Computed values

| Compound | Space group | Theory | Energy of formation [eV per atom] | expt. |
|---|---|---|---|---|
| SrCa2Ga2 | C2/m | r²SCAN | -0.38 | - |
| Ba₂CrTe₃ (barium chromium telluride) | No. 62 | r2SCAN+rVV10 | -1.46 | - |
| intermetallic La₂IrPt | No. 164 | r²SCAN | -1.04 | - |
| CuMgF₆ (copper magnesium fluoride) | No. 149 | r²SCAN | -2.17 | - |
| MgNi₄Sb (magnesium nickel antimonide) | No. 216 | r²SCAN | -0.07 | - |
| Li₂PdP₄O₁₂ | No. 2 | r²SCAN | -2.18 | - |
| TlMnInF6 | P-31c | r2SCAN+U | -2.66 | - |
| ZnMn₂GeO₆ | No. 146 | r2SCAN+U | -1.91 | - |
| BaCuAgSb₂ (barium copper silver antimonide) | No. 129 | r2SCAN+rVV10 | -0.59 | - |
| KMoF₆ (potassium molybdenum fluoride) | No. 71 | r2SCAN+U | -2.83 | KMoF6 (P-4c2): formation enthalpy -2075 kJ/mol, or -2.688 eV/atom (298 K, alkaline hypochlorite hydrolysis calorimetry) |
| PdAg2Au | I4/mmm | r²SCAN | -0.12 | - |
| Pd5SnTe2 | I4/mmm | r2SCAN+rVV10 | -0.45 | - |
| intermetallic Ca₂Ir₂Ga₃Al | No. 8 | r²SCAN | -0.69 | - |
| C₁₂H₅N₅O₂S₆ | No. 2 | r2SCAN+rVV10 | 0.16 | - |
| Ga₁₀Si₂O₁₉ | No. 36 | r²SCAN | -2.18 | - |
| Ba₂Nd₂Fe₄O₁₁ (barium neodymium iron oxide) | No. 65 | r2SCAN+U | -2.60 | - |